YAg2F6 (Immm); DFT (r2SCAN); density ρ 5.60 g/cc
C10H14ClN3O2 (Cc); r²SCAN+rVV10; enthalpy of formation -0.30 eV per atom
tetragonal ordered Mg0.5Cd0.5Se (P-4m2); r²SCAN+rVV10; main component V_zz of the EFG tensor at Se -6.71 ×10²¹ V/m²; η of the EFG at Se 0.86
tetragonal Pt6FeMo (P4/mmm); DFT (r2SCAN); mean Bader basin volume V_Bader of Mo 12.1 Å3; mean Bader basin volume V_Bader of Fe 9.9 Å3; mean Bader basin volume V_Bader of Pt 16.3 Å3
monoclinic CrTl4Se4 (C2/m); r²SCAN+rVV10; Fermi-level DOS including spin-orbit effects 0.29 per eV per atom
La2Ir4InSb3 (P-4m2); DFT (r2SCAN); main component V_zz of the EFG tensor at La 6.01 ×10²¹ V/m²; η of the EFG at La 0.59; abs(C_Q) for La 30.0 MHz; highest La NQR frequency 6.19 MHz; main component V_zz of the EFG tensor at In -9.73 ×10²¹ V/m²; η of the EFG at In 0.00
MoSn2 (P6222); DFT (r2SCAN); Drude plasma energy ħΩ_p 2.43 eV; root mean square (RMS) electron velocity on the Fermi surface 3.35 ×10⁵ m/s; ρλ 29.8 ×10⁻¹⁶ Ω m²; lowest Drude plasma frequency 1.58 eV; maximum plasma energy ħω_p 2.75 eV; figure of merit ρλ along the optimal transport axis 23.7 ×10⁻¹⁶ Ω m²
rhombohedral InAg2KCl6 (R3); r²SCAN+rVV10 shifted to the HSE06 gap; static index of refraction (electronic only) 1.83; clamped-ion dielectric permittivity ε(∞) 3.33; real refractive index (589 nm) 1.86; long-wavelength Δn 0.004; birefringence at a wavelength of 589 nm 0.004; V_d 29
orthorhombic Ni2ScB4 (Immm); DFT (r2SCAN); unscreened free-carrier plasma energy ħω_p 3.90 eV; minimum principal-axis bare plasma energy ħω_p,min 3.49 eV; lowest plasmon energy 20.82 eV; Q_LSP (−ε′/ε″) at 633 nm 0.00; solar-weighted absorptance of an optically thick sample 47 %; daylight transmittance of a 10 nm film 27 %
monoclinic V3NaF10 (C2/c); r²SCAN+U; number of electrons in occupied 3d states per V atom 2.9; centroid of the occupied V 3d PDOS (E_VBM = 0) -2.54 eV; number of electrons in occupied 2p states per F atom 5.6; centroid of the occupied F 2p PDOS (E_VBM = 0) -5.05 eV
tetragonal Ga3Pd4Sr2Si (P-4m2); DFT (r2SCAN); CIELAB lightness L* 87; CIELAB a* -2; CIELAB b* 12; C* (CIELAB color) 12
orthorhombic Zn5Pd6Hf (Cmmm); DFT (r2SCAN); Fermi-level DOS including spin-orbit effects 0.26 per eV per atom
monoclinic Th(NO3)2(OH)2·2H2O (C2/c); r²SCAN+rVV10; bulk/shear modulus ratio 2.11; longitudinal elastic wave velocity (v_l) 4.18 km s⁻¹; shear sound velocity 2.25 km s⁻¹; average sound speed v_avg 2.51 km s⁻¹; T_D 355 K; amorphous limit of the lattice thermal conductivity 1.1 W/mK
RbAuP (Cmce); r²SCAN+rVV10; m*_h,∥c 0.49 m_0; a-axis hole effective mass 0.50 m_0; b-axis hole effective mass 40 m_0
orthorhombic MgY2Se4 (Pnma); r²SCAN+rVV10; energy above the convex hull 26 meV per atom; cohesive energy per atom 5.00 eV per atom; density ρ 4.42 g/cc
tetragonal Pd2Ni5Cr (I4/mmm); DFT (r2SCAN); Cr atomic magnetic moment μ(Cr) 2.42 μ_B; Pd atomic magnetic moment μ(Pd) 0.16 μ_B
triclinic C13H9ClN4OS (P-1); r²SCAN+rVV10; enthalpy of formation 0.00 eV per atom
monoclinic C10H12O3 (P2_1); r²SCAN+rVV10; pressure coefficient of the band gap dE_g/dP -129 meV/GPa; theoretical band gap volume deformation potential 1.77 eV; theoretical a_V (lowest direct gap) -0.02 eV; modulus of hydrostatic compression 13.7 GPa
orthorhombic Bi2In5Ca (Pbam); r²SCAN+rVV10; real part ε_1 of the complex permittivity for 633 nm light -24; imaginary dielectric function ε_2(633 nm) 28
HfV2MoO6 (R3); r²SCAN+U; pressure coefficient of the band gap dE_g/dP -5.8 meV/GPa; theoretical band gap volume deformation potential 1.14 eV; theoretical a_V (lowest direct gap) 0.88 eV; logarithmic derivative of the magnetic moment with respect to volume 0.34; modulus of hydrostatic compression 194 GPa
hexagonal Sn6Mn6Dy (P6/mmm); DFT (r2SCAN); abs(m_s) on Mn (SOC, no 4f moments) 3.61 μ_B
orthorhombic indium monofluoride (Pbcm); hybrid DFT (HSE06); theoretical direct gap E_g^dir 1.31 eV; theoretical band gap with SOC 0.89 eV
monoclinic C10H8CaO11Zn (P2/c); r²SCAN+rVV10; density ρ 2.28 g/cc
tetragonal AuSr8As5 (I-4); r²SCAN+rVV10; pressure coefficient of the band gap dE_g/dP -15.9 meV/GPa; theoretical band gap volume deformation potential 0.63 eV; theoretical a_V (lowest direct gap) 0.52 eV; modulus of hydrostatic compression 39.4 GPa
orthorhombic OsRuCsO6 (Imma); DFT (r2SCAN); Fermi-level DOS including spin-orbit effects 0.25 per eV per atom
Sr2ScOsO6 (P21/c); DFT (r2SCAN); mean Bader basin volume V_Bader of Sr 16.0 Å3; mean Bader basin volume V_Bader of Sc 8.0 Å3; mean Bader basin volume V_Bader of Os 10.4 Å3; mean Bader basin volume V_Bader of O 12.9 Å3
tetragonal Au3Pd4Nb (I4/mmm); DFT (r2SCAN); average net Bader charge per Nb atom 1.58 e; average net Bader charge per Pd atom -0.18 e; average net Bader charge per Au atom -0.29 e
orthorhombic ZnCa2Sb2 (Cmc2_1); r²SCAN+rVV10; mean atomic volume 27.7 Å3/atom
C10H16N6S (P-1); hybrid DFT (HSE06); theoretical band gap E_g 3.77 eV
zinc-blende MgSe (F-43m); r²SCAN+rVV10; modulus of rigidity (G) 17.2 GPa; Young's modulus 46.3 GPa; Poisson ratio 0.35; density ρ 3.29 g/cc; modulus of hydrostatic compression 50.7 GPa; elastic anisotropy (universal index) 1.3 [experimental value: MgSe (Fm-3m): bulk modulus 62.8 GPa (powder, energy-dispersive X-ray diffraction under pressure); MgSe (rock salt, Fm-3m): density 4.21 g/cm³]
monoclinic RuK2F5 (C2/m); DFT (r2SCAN); mean atomic volume 15.4 Å3/atom
monoclinic Ni(NH3)2C2O4 (C2/c); r²SCAN+U+rVV10; number of electrons in occupied 2p states per N atom 4.4; centroid of the occupied N 2p PDOS (E_VBM = 0) -5.20 eV; number of electrons in occupied 1s states per H atom 0.4; centroid of the occupied H 1s PDOS (E_VBM = 0) -6.53 eV